DFT results

We ran PBEsol on FeRh3Al2 (space group P4/mmm) (-3% uniaxial strain along [100]) and found that its net moment is 0.67 μB/atom. When VFeSb (space group P63/mmc) (-3% uniaxial strain along [1-100]) is calculated with PBEsol (remark: doubtful), the net moment is 0.11 μB/atom. We ran r²SCAN+D4 on SrCuO6I (space group P312) (+1.5% uniaxial strain along [1-100]) and found that its net moment is 0.22 μB/atom. When MnSnF6 (space group P-1) is calculated with r2SCAN (remark: not the ground state), the net moment is 0.62 μB/atom. When NbAgCo₃Ni (space group R3m) ((0001)-plane biaxial strain: -0.75%) is calculated with MS0, the net moment is 0.54 μB/atom. We ran HSE06 on FePd₂Cu (space group P4/mmm) (-0.75% uniaxial deformation along [001]) (remark: doubtful: the cells may be in different spin or electronic states, so their differences needn't come from the stated change) and found that its net moment is 0.98 μB/atom. We ran TASK on Ag3UO4 (space group I4/mmm) and found that its net moment is 0.12 μB/atom. When Cu₃AlNi₂ (space group P3m1) is calculated with LDA (remark: doubtful), the net moment is 0.03 μB/atom. When MnCo₂Al (space group Fm3̄m) ((001)-plane biaxial strain: -0.8%) is calculated with HSE12s, the net moment is 1.94 μB/atom. When unstrained MnCo2Al (Fm-3m) is measured, the saturation moment per atom is 0.99 μB (polycrystal, 5 K, SQUID magnetometry). We ran PBEsol+U on Ba₂CrTaO₆ (space group Fm3̄m) (remark: not the ground state) and found that its net moment is 0.30 μB/atom. When RbMoF₆ (space group R3̄) is calculated with LDA, the net moment is 0.12 μB/atom. When rhombohedral lanthanum iron oxide ((0001)-plane biaxial strain: +1.2%) is calculated with PBEsol+SOC, the net moment is 0.76 μB/atom. As measured, unstrained LaFeO3 (orthorhombic perovskite, Pnma) has a saturation moment per atom of 0.0088 μB (single crystal, in a saturating field, weak ferromagnetic moment of canted antiferromagnet). When GdTeCl (space group P4/nmm) is calculated with PBEsol, the net moment is 2.33 μB/atom. We ran PBEsol on LuScTi₄Co₆ (space group I4/mmm) and found that its net moment is 0.04 μB/atom. When CoIrF₆ (space group R3̄) (at p = 3 GPa) is calculated with HISS, the net moment is 0.50 μB/atom. When Cr₃WSb₈ (space group P422) ((110)-plane biaxial strain: -1.2%) is calculated with r2SCAN, the net moment is 0.79 μB/atom. We ran v2-sregTM on PtTiTe3S (space group P3m1) and found that its net moment is 0.03 μB/atom. When MgMnC₂O₆ (space group R3̄) (-1.5% (101̄0) biaxial strain, out-of-plane dimension fixed) is calculated with r²SCAN+rVV10, the net moment is 0.50 μB/atom. We ran HSE06 on BaLaFeO4 (space group I4mm) and found that its net moment is 0.71 μB/atom. We ran PBEsol on Fe₂Zn₂OSe₃ (space group C222) (constrained to the Fe₂Zn₂OTe₃ lattice) and found that its net moment is 0.00 μB/atom. When Sn2MoSiO6 (space group R3) is calculated with LAK, the net moment is 0.20 μB/atom. We ran PBEsol+SOC on VTe₂ (vanadium(IV) telluride) (space group R3m) and found that its net moment is 0.29 μB/atom. We ran LDA on MgCoO₂ (space group P4/mmm) (remark: not the ground state) and found that its net moment is 0.55 μB/atom. We ran HLE17 on Cs2MoF5 (space group P4/mmm) (remark: not the ground state) and found that its net moment is 0.38 μB/atom.